DFT results

compound & symmetry & system & experiment & functional & remark & ionisation energy [eV] \\
\hline
Pb₂SeSO₆ & - & 2D sheet & - & PBEsol & doubtful & 5.87 \\
rhombohedral ZnSiN₂ (112̄0) surface & R3m, No. 160 & 7.6-Å-thick slab & - & PBEsol & - & 5.57 \\
tetragonal MgHfN₂ (110) surface & I4̄2d, No. 122 & 3.4-Å-thick slab & - & HSE06@PBE & - & 4.75 \\
γ-SnF₂ (001) surface & P4₁2₁2, No. 92 & 6.1-Å-thick slab & - & PBE0@PBE & - & 6.74 \\
thortveitite-type Lu₂Si₂O₇ (110) surface & - & 16.0-Å-thick slab & - & PBE & - & 6.54 \\
orthorhombic TiO₂ (001) surface & Pnma, No. 62 & 13.5-Å-thick slab & TiO2 (P42/mnm): ionisation energy 7.36 eV (single crystal, (001) face, photoelectron spectroscopy) & PBEsol & - & 6.65 \\
bulk Janus 3R-MoSSe & - & 2D sheet, thickness 1 layer & - & LDA & doubtful & 5.52 \\
orthorhombic Ge₂N₂O (110) surface & Cmc2₁, No. 36 & 9.8-Å-thick slab & - & PBEsol & - & 6.59 \\
rhombohedral PbSnSSe (112̄0) surface & R3m, No. 160 & 4.2-Å-thick slab & - & HSE06@PBE & - & 5.08 \\
monoclinic Sc₂InAl₂N₅ (100) surface & C2/m, No. 12 & 8.8-Å-thick slab & - & LDA & - & 4.27 \\
chalcopyrite AgAlSe2 & I-42d & (110) surface, 8.4 Å film & - & LDA & - & 5.82 \\
InGaS3 & Cm & (010) surface, 5.7 Å film & - & PBEsol & - & 5.99 \\
monoclinic TaNbAsP (010) surface & Pc, No. 7 & 9.6-Å-thick slab & - & RPBE & - & 3.85 \\
wurtzite BeTe (112̄0) surface & - & 4.0-Å-thick slab & - & PBEsol & - & 5.95 \\
hexagonal Cu₂Bi₂Al₂S₃Cl₈ & P6₃/m, No. 176 & 2D sheet, thickness 1 layer & - & PBE+D3(BJ) & - & 6.17 \\
zinc-blende AlP (110) surface & - & 3.9-Å-thick slab & - & LDA & - & 6.20 \\